{"formula": "Ga2B3N4As", "sg": "R3m", "case": "+2.4% biaxial strain in the (0001) plane", "xc": "PBE+D3(BJ)", "volume [Å³/atom]": 9.9}
{"formula": "LaCu2Si2", "sg": "I4/mmm", "xc": "DFT (LDA)", "volume [Å³/atom]": 16.3}
{"formula": "Cu4Zn4AsP3", "sg": "P-43m", "case": "+3% biaxial strain in the (001) plane", "xc": "r²SCAN+rVV10", "volume [Å³/atom]": 15.4}
{"formula": "HgZn4Se4Te", "sg": "Imm2", "case": "+2.4% biaxial strain in the (001) plane", "xc": "PET-OMAD-S (machine-learned potential)", "volume [Å³/atom]": 25.1}
{"formula": "anatase (TiO2)", "case": "+1% biaxial strain in the (110) plane", "measured": "unstrained TiO2 (I41/amd): volume = 11.17 Å³/atom (diffraction)", "xc": "RPBE", "volume [Å³/atom]": 12.0}
{"formula": "ScInO3", "sg": "P6_3/mmc", "xc": "DFT (PBE)", "volume [Å³/atom]": 13.2}
{"formula": "Pt2Ni2SiGe3", "sg": "Pm", "xc": "DFT (PBE)", "volume [Å³/atom]": 15.1}
{"formula": "PdPtCo2O4", "sg": "C2/m", "case": "+2% uniaxial strain along [001]", "xc": "PET-OMat-S (machine-learned potential)", "volume [Å³/atom]": 10.6}
{"formula": "Sn3Si7C2", "sg": "P3m1", "case": "at 8 GPa", "xc": "PET-OMAD-S (machine-learned potential)", "volume [Å³/atom]": 19.0}
{"formula": "Au3Si", "sg": "Fm-3m", "xc": "TPSS", "volume [Å³/atom]": 17.1}
{"formula": "In2PAs", "sg": "P-4m2", "xc": "DFT (PBE)", "volume [Å³/atom]": 28.0}
{"formula": "ZrSnSe4", "sg": "Imma", "xc": "DFT (PBE)", "volume [Å³/atom]": 27.7}
{"formula": "CaF2", "sg": "Fm-3m", "case": "-0.5% uniaxial strain along [001]", "measured": "unstrained CaF2 (Fm-3m): volume = 13.59 Å³/atom (diffraction)", "xc": "PBE+D3(BJ)", "volume [Å³/atom]": 13.6}
{"formula": "ZrTa6C7", "sg": "R-3m", "case": "-2% uniaxial strain along [0001]", "xc": "PET-OMAD-S (machine-learned potential)", "volume [Å³/atom]": 11.1}
{"formula": "Ga4TeSe2S", "sg": "P3m1", "xc": "PBE+D3(BJ)", "volume [Å³/atom]": 24.9}
{"formula": "InGaS2", "sg": "P-6m2", "xc": "DFT (LDA)", "volume [Å³/atom]": 22.7}
{"formula": "Ta2MoC3", "sg": "P-3m1", "xc": "DFT (r2SCAN)", "volume [Å³/atom]": 10.9}
{"formula": "BaCdW2O8", "sg": "I-4", "xc": "DFT (LDA)", "volume [Å³/atom]": 13.8}
{"formula": "B1 BaS", "case": "+1% uniaxial strain along [110]", "measured": "unstrained BaS (Fm-3m): volume = 32.58 Å³/atom (diffraction)", "xc": "AM05", "volume [Å³/atom]": 32.5}
{"formula": "Ge2C", "sg": "Imma", "xc": "PET-OMAD-S (machine-learned potential)", "volume [Å³/atom]": 14.8}
{"formula": "SrSc2HfO6", "sg": "Imm2", "case": "-1.5% biaxial strain in the (001) plane", "xc": "DFT (PBEsol)", "volume [Å³/atom]": 12.3}
{"formula": "HCoS2", "sg": "Cmcm", "xc": "DFT (LDA)", "volume [Å³/atom]": 13.1}
{"formula": "perovskite CsCdF3", "case": "-2.4% biaxial strain in the (001) plane", "xc": "DFT (r2SCAN)", "volume [Å³/atom]": 17.5}
{"formula": "rocksalt GeS", "sg": "Fm-3m", "measured": "GeS (Pnma): volume = 20.54 Å³/atom (diffraction)", "xc": "optB88-vdW", "volume [Å³/atom]": 20.8}
{"formula": "IrCoSi2", "sg": "Pmn2_1", "xc": "MACE-MPA-0 (machine-learned potential)", "remark": "doubtful: it relaxed to a cell whose proportions differ from the given one's by over 8%", "volume [Å³/atom]": 13.2}
{"formula": "R8 Si", "sg": "R-3", "case": "-1% biaxial strain in the (0001) plane", "measured": "unstrained Si (Fd-3m): volume = 20.02 Å³/atom (diffraction)", "xc": "DFT (PBE)", "volume [Å³/atom]": 18.0}
{"formula": "trigonal Te", "sg": "P3121", "measured": "volume = 33.94 Å³/atom (diffraction)", "xc": "PBE+D4+SOC", "volume [Å³/atom]": 32.1}
{"formula": "LaYO3", "sg": "P3m1", "xc": "PET-OMat-S (machine-learned potential)", "volume [Å³/atom]": 15.2}
{"formula": "pyrophanite (MnTiO3)", "sg": "R-3", "measured": "volume = 10.89 Å³/atom (diffraction)", "xc": "rigid-ion Morse (force field)", "volume [Å³/atom]": 11.2}
{"formula": "Ni2PtPd", "sg": "Pmmm", "xc": "MACE-MPA-0 (machine-learned potential)", "volume [Å³/atom]": 13.3}
{"formula": "InAlN2", "sg": "R-3m", "xc": "DFT (r2SCAN)", "volume [Å³/atom]": 10.4}
{"formula": "SnGe4Si", "sg": "Imm2", "case": "+2% biaxial strain in the (001) plane", "xc": "DFT (PBEsol)", "volume [Å³/atom]": 24.8}